Computed values

V2Mn3Al (P4/mmm, no. 123) / PBEsol / bulk elastic modulus: 213 GPa
La5Pb2O12 (C2/m, no. 12) / HSE12 / density of states within about 0.4 eV of the Fermi energy: 0.507 states/eV per atom
M-TbTaO4(010), 10.9 Å thick layer / PBEsol / specific surface energy: 1.44 J m⁻²
In2Al2NP3 (Amm2, no. 38) / r²SCAN / volume per atom: 20.0 Å³/atom
orthorhombic Ca3Mn2O7 (Cmc21, no. 36), O-site Cl (Cl_O) (site 3 of 4), 1 in every 28 substituted / r²SCAN (remark: not the ground state) / lattice constant a: 19.11 Å / b-axis lattice constant: 5.365 Å / c-axis lattice parameter: 5.374 Å / mean distance between the dopant and its 2 nearest neighbours: 2.226 Å / change in average atomic volume: 3.755 %
Y2Cu2O5 (C2/m, no. 12) / r²SCAN+rVV10+SOC / volume per atom: 12.0 Å³/atom; vs expt.: Y2Cu2O5 (Pna21): volume 13.05 Å³/atom (diffraction)
CSiGe2 (Pmn21, no. 31) / PBEsol / volume per atom: 16.2 Å³/atom
Sc2SbS(001) (Pnma, no. 62), 19.6 Å thick layer / vdW-DF-cx / work function φ: 1.57 eV
PbHgSSe (P3m1, no. 156), Pb-site Ag (Ag_Pb), 1 in every 9 substituted / HSE06 / substitution energy E_sub: 1.68 eV
EuNiGe3(100) (I4mm, no. 107), 4.3 Å thick layer / PBEsol / spin polarization near the Fermi level: 40.27 % / highest spin moment of any atom: 6.754 μ_B
BaPbCl4 (P4/mmm) / v2-sregTM / CBM effective mass: 0.46 m_0
Hf3Zr2S6Se4 (P3m1, no. 156), Zr-site La (La_Zr) (next to 6 S), 1 in every 6 substituted / PBEsol (remark: doubtful: it includes the strain energy of another functional's geometry) / substitution energy E_sub: 0.98 eV
Hf2Se3Te (Pm), sheet, 1 layer / HSE06+D3 / calculated energy gap: 0.61 eV
Ag6InSn (P-6m2, no. 187), neutral Sn on the Ag site (Sn_Ag) (site 1 of 2), 24-atom supercell, elemental reference states / r²SCAN (remark: doubtful) / formation energy E_f: 0.77 eV
Ba2PtZn2 (C2/m, no. 12), Pt-site Ni (Ni_Pt), 1 in every 6 substituted / LDA / density of states within about 0.4 eV of the Fermi energy: 0.622 states/eV per atom
Sr2Pd4P3(100) (I-4m2, no. 119), 6.3 Å thick layer / r²SCAN+rVV10 / specific surface energy: 1.38 J m⁻²
Ba2CaB2Se2S4 (P-1, no. 2) / r²SCAN / volume per atom: 25.4 Å³/atom
Tl2SeI4(101) (I4/mmm, no. 139), 17.6 Å thick layer / r²SCAN+SOC / calculated energy gap: 1.50 eV
SrCo2Sb2 (I4/mmm), (101) surface, 12.0 Å film / BEEF-vdW (remark: doubtful) / work function φ: 4.62 eV
Ni2AuCu(100) (I-4m2, no. 119), 3.7 Å thick layer / HSE06 / density of states within about 0.2 eV of the Fermi energy: 0.162 states/eV per atom / spin polarization near the Fermi level: 34.90 % / highest spin moment of any atom: 1.006 μ_B
TiTa2NbC4(110) (P4mm, no. 99), 11.0 Å thick layer / BEEF-vdW / work function φ: 3.84 eV
ordered NiGa0.8Al0.2 (P4/mmm, no. 123) / LDA / density of states within about 0.2 eV of the Fermi energy: 0.410 states/eV per atom
Ga4Al4As7Sb (Cm, no. 8), neutral Ga-site vacancy (V_Ga) (site 2 of 4), 32-atom supercell, elemental reference states / HSE06 (remark: doubtful: it includes the strain energy of another functional's geometry) / formation energy E_f: 3.17 eV
WZnAl2(100) (I-4m2, no. 119), 3.7 Å thick layer / HSEsol / work function φ: 3.99 eV
Ca3Pd2Ga3Ge (P31m, no. 157), neutral Ge on the Ga site (Ge_Ga), 27 atoms/cell / MS-B86bl / density of states within about 0.4 eV of the Fermi energy: 0.379 states/eV per atom
LuAlB2O6 (R-3), Cl substituting for O, 1 in 24 / LDA / total spin magnetic moment of the cell: 1 μ_B / highest spin moment of any atom: 0.289 μ_B
Ti3TaRu4 (P4/mmm), (110) surface, 8.7 Å film / r²SCAN / ⟨dNN⟩: 2.585 Å / slab thickness between the outermost nuclei: 6.742 Å / minimum distance between any two atoms: 2.478 Å
CsKNaP(10-10) (P-3m1, no. 164), 13.5 Å thick layer / r²SCAN / specific surface energy: 0.43 J m⁻²
TiAl3 (I4/mmm, no. 139), Al-site Au (Au_Al) (site 5 of 5), Au doping level: 8.33% / HLE17 / density of states within about 0.4 eV of the Fermi energy: 0.537 states/eV per atom
YAu2In, slab cut parallel to the (110) plane, thickness ≈ 7 Å / v2-sregTM / density of states within about 0.2 eV of the Fermi energy: 0.478 states/eV per atom
Au5AgZn4 (P4/mmm, no. 123), Zn-site In (In_Zn) (8-fold site), 1 in every 16 substituted / PBEsol / substitution energy E_sub: 0.42 eV
PtPdTeSe3 (Pc, no. 7), neutral Pd self-interstitial (Pd_i), 24 atoms/cell / optB88-vdW / density of states within about 0.4 eV of the Fermi energy: 0.384 states/eV per atom